First-principles data

Calculations on Y4CuAg2In (R-3m, no. 166) with GGA-PBEsol yield a near-Fermi-level density of states (DOS, window half-width ≈ 0.2 eV) of 0.782 states/eV per atom.
Calculations on PtN2 (Pa-3) (-1.5% biaxial strain in the (111) plane) with N12 yield an orientationally averaged effective hole mass (harmonic average) of 0.273 m0, a strain energy of 7.427 meV/atom and a mean biaxial stress (tension positive) of -8.422 GPa.
Calculations on Fe2PtAu3Ir2 (Pmmm) (+1.6% biaxial strain in the (010) plane) with r²SCAN yield a total magnetic moment per atom of 1.1 Bohr magnetons per atom.
Calculations on Ce2Ir3PdSi4 (P-4m2, no. 115) (at p = 10 GPa) with HSE12 yield a near-Fermi-level density of states (DOS, window half-width ≈ 0.2 eV) of 0.353 states/eV per atom, a spin polarization ratio near the Fermi energy of 0.20 % and a maximum atom-resolved spin moment of 0.941 μ_B.
With BEEF-vdW, we obtain for TiV2TaSi4 (Pmm2, no. 25) a calculated energy gap of 0.0 eV.
With r2SCAN+D4, we obtain for Mg3Bi2S2Cl8 (C2/m, no. 12) a volume of 24 Å³ per atom.
With HISS+SOC, we obtain for Sc4CoPd2Zn (R-3m) (remark: doubtful: the cells may be in different spin or electronic states, so their differences needn't come from the stated change) a near-Fermi-level density of states (DOS, window half-width ≈ 0.2 eV) of 0.514 states/eV per atom.
Calculations on Sn6PdSe2 (P-62m) with HSEsol yield a near-Fermi-level density of states (DOS, window half-width ≈ 0.2 eV) of 0.350 states/eV per atom.
With GGA-PBEsol, we obtain for trirutile Cr2TeO6 (ferromagnetic) a volume of 10 Å³ per atom. In the lab, Cr2TeO6 (P42/mnm) shows a volume of 10.35 Å³/atom (diffraction).
Calculations on NiSnSe3 (C2/m, no. 12) with rev-vdW-DF2 yield a calculated lowest direct band-gap energy E_dir of 0.493 eV.
With r²SCAN, we obtain for PtAuPb2 (Pmma, no. 51) a near-Fermi-level density of states (DOS, window half-width ≈ 0.2 eV) of 0.420 states/eV per atom and a ΔE relative to P-3m1 of 55.63 meV/atom.
Calculations on Ca2Cu (Pnma, no. 62) with GGA-PBEsol yield a formation energy of 0.0 eV per atom.
Calculations on cubic SrTiO3 (Pm-3m, no. 221) with SOGGA11-X yield a calculated lowest direct band-gap energy E_dir of 5.875 eV and a median optical transition energy of 10.75 eV. Measurements on SrTiO3 (Pm-3m) find a smallest direct gap of 3.75 eV (cubic perovskite).
With GGA-PBEsol, we obtain for NaNCO (R3m, no. 160) (at p = 4 GPa) a static dielectric constant of 4.
With SevenNet-0 (machine-learned potential), we obtain for PdCuSbSeS (Cmc21, no. 36) (remark: without LO-TO splitting) an ω_max(Γ) of 266 cm⁻¹.
Calculations on NaCuIn2Se4 (Fmm2, no. 42) with GGA-PBEsol yield a median optical transition energy of 3.028 eV.
Calculations on Ga4Al3Sb2As5 (Imm2, no. 44) with GGA-PBEsol yield a formation energy of -0.3 eV per atom.
Calculations on Ta8Re (I4/mmm, no. 139) with r²SCAN yield a K0 of 219 GPa.
Calculations on L10 FePt (sheared by +4.5% between the [110] and [001] axes) with r²SCAN yield a near-Fermi-level density of states (DOS, window half-width ≈ 0.2 eV) of 0.618 states/eV per atom, a mean Fermi velocity ⟨vF⟩ of 5.309 10⁵ m/s, a spin polarization ratio near the Fermi energy of -55.11 %, a maximum atom-resolved spin moment of 3.244 μ_B, a strain energy of 8.478 meV/atom and a shear stress of 4.555 GPa. In the lab, FePt (P4/mmm) shows an ordered moment of 2.8 μB (for Fe, by neutron diffraction, on a bulk sample).
With HSE, we obtain for Mg3V2S8 (R-3m, no. 166) a volume of 21 Å³ per atom.
With PET-OMat-S (machine-learned potential), we obtain for Mg2Co2Ga (Immm, no. 71) a GH of 36.44 GPa, a Young's modulus E in the Hill approximation of 95.90 GPa, a Hill-averaged Poisson ratio of 0.316, a longitudinal sound velocity vl (polycrystalline) of 5.152 km s⁻¹, a transverse sound velocity vt of the polycrystalline aggregate of 2.673 km s⁻¹ and a Debye temperature from elastic wave velocities of 358.2 K.
Calculations on Y5HfZn6 (Immm) with PET-MAD-S 1.6 (machine-learned potential) (remark: without LO-TO splitting) yield an ω_max(Γ) of 180 cm⁻¹.
With GGA-PBEsol, we obtain for BaRh2Sn (Pmmn, no. 59) a near-Fermi-level density of states (DOS, window half-width ≈ 0.2 eV) of 0.610 states/eV per atom and a ΔE relative to R-3m of 23.11 meV/atom.
Calculations on ZrSiSe4 (I41/a, no. 88) with SevenNet-l3i5 (machine-learned potential) yield a formation energy of -0.7 eV per atom.